{"formula": "CdSe", "sg": "Fm-3m", "xc": "vdW-DF-cx", "density of states within about 0.2 eV of the Fermi level [states/eV per atom]": 0.304, "mean Fermi velocity [10⁵ m/s]": 3.842}
{"formula": "NiRhWV", "sg": "Pmmm, orthorhombic", "case": "in the VWRhPt lattice", "xc": "HSE12", "remark": "doubtful; without LO-TO splitting", "highest zone-center phonon frequency [cm-1]": 262}
{"formula": "TaAu3S3Te", "sg": "R3m, rhombohedral", "xc": "BEEF-vdW", "remark": "without LO-TO splitting", "highest zone-center phonon frequency [cm-1]": 371}
{"formula": "PtRh2Sc", "sg": "P4/mmm, tetragonal", "xc": "HSE06", "calculated band gap [eV]": 0.00}
{"formula": "KCuO2 (potassium cuprate(III))", "sg": "Cmcm, orthorhombic", "xc": "r²SCAN", "volume [Å³/atom]": 17.3, "measured": "volume 17.39 Å³/atom (diffraction)"}
{"formula": "CuRuTa2", "sg": "Cmmm, orthorhombic", "xc": "SevenNet-0 (machine-learned potential)", "remark": "doubtful: it relaxed to a cell whose proportions differ from the given one's by over 8%", "formation energy [eV/atom]": -0.02}
{"formula": "AlB2-type MnB2", "sg": "P6/mmm", "xc": "WC", "net magnetic moment [μB/atom]": 0.00, "measured": "saturation moment per atom 0.0833 μB (AlB2 type, bulk magnetic measurements)"}
{"formula": "Ca3SrTe2S2", "sg": "Cmmm, orthorhombic", "case": "-1.5% (001) biaxial strain", "xc": "PET-MAD-S 1.6 (machine-learned potential)", "energy relative to the unstrained cell [meV/atom]": 3.812, "mean in-plane stress, positive in tension [GPa]": -1.455}
{"formula": "GaZn2LiS4", "sg": "I-42m, tetragonal", "xc": "MACE-MPA-0 (machine-learned potential)", "volume [Å³/atom]": 20.3}
{"formula": "In3Hg3As2PSe3", "sg": "Cm, monoclinic", "xc": "LDA", "volume [Å³/atom]": 27.0}
{"formula": "PdY2Te", "sg": "R3m, rhombohedral", "xc": "HSE06", "density of states within about 0.2 eV of the Fermi level [states/eV per atom]": 0.293, "mean Fermi velocity [10⁵ m/s]": 4.480}
{"formula": "GaAs (gallium(III) arsenide)", "case": "ε_[111] = +3.6%, uniaxial", "xc": "r²SCAN", "lowest optical phonon at the zone centre (negative if imaginary) [cm⁻¹]": 247.4}
{"formula": "Bi2In2PdAg", "sg": "F222, orthorhombic", "xc": "r²SCAN", "remark": "without LO-TO splitting", "highest zone-center phonon frequency [cm-1]": 145}
{"formula": "Ba4SeS2Te", "sg": "Pmmm", "xc": "PET-MAD-S 1.6 (machine-learned potential)", "formation energy [eV/atom]": -2.34}
{"formula": "AcCsTeSe", "sg": "R3m, rhombohedral", "case": "ε_[11-20] = -1%, uniaxial", "xc": "r²SCAN", "static dielectric constant": 10.9}
{"formula": "1T-PdSe2", "sg": "P-3m1", "case": "at 1 GPa", "xc": "r2SCAN+D3(BJ)", "calculated band gap [eV]": 0.00, "measured": "PdSe2 (layered pentagonal, Pbca) at ambient pressure: band gap 0.5 eV (optical transmission and reflection)"}
{"formula": "SnBr2I2", "sg": "C2/c, monoclinic", "xc": "HSE06+D3(BJ)", "volume [Å³/atom]": 39.0}
{"formula": "Cd2SnHgS2Te2", "sg": "Cm", "xc": "GGA-PBEsol", "density of states within about 0.4 eV of the Fermi level [states/eV per atom]": 0.110}
{"formula": "Tl3AsSe3 (thallium arsenic selenide)", "sg": "R3m, rhombohedral", "xc": "HSE06", "calculated band gap [eV]": 0.84, "measured": "band gap 1.3 eV"}
{"formula": "Zn4PdNi3As4", "sg": "P-43m, cubic", "xc": "GGA-PBEsol", "bulk modulus [GPa]": 125}
{"formula": "Ba2BN2Br", "sg": "R-3m, rhombohedral", "case": "in the Ba2BN2Cl lattice", "xc": "r²SCAN", "mean distance to the nearest neighbour [Å]": 2.118, "mean distance from the Br site to its 6 nearest neighbours [Å]": 3.396}
{"formula": "TiSi5C6", "sg": "P3m1, trigonal", "xc": "r²SCAN", "lowest optical phonon at the zone centre (negative if imaginary) [cm⁻¹]": 94.14, "mean lattice thermal conductivity at 300 K [W/(m K)]": 143.3, "lattice thermal conductivity across the c axis at 300 K [W/(m K)]": 194.1, "mean lattice thermal conductivity at 300 K with a single isotope of each element [W/(m K)]": 162.2}
{"formula": "VInO2", "sg": "R-3m, rhombohedral", "case": "under +3% shear between [0001] and [1-100]", "xc": "GGA-PBEsol", "density of states within about 0.2 eV of the Fermi level [states/eV per atom]": 0.811, "mean Fermi velocity [10⁵ m/s]": 2.062, "spin polarisation near the Fermi level [%]": 83.16, "largest spin moment on one atom [μB]": 1.353, "energy relative to the unstrained cell [meV/atom]": 0.871, "shear stress [GPa]": 0.683}
{"formula": "HfCdSb", "sg": "P4/nmm, tetragonal", "xc": "PET-OMat-S (machine-learned potential)", "shear modulus (Hill average) [GPa]": 29.15, "Young's modulus (Hill average) [GPa]": 76.59, "elastic constant C11 [GPa]": 84.76, "elastic constant C12 [GPa]": 53.39, "elastic constant C13 [GPa]": 52.35, "elastic constant C33 [GPa]": 148.2}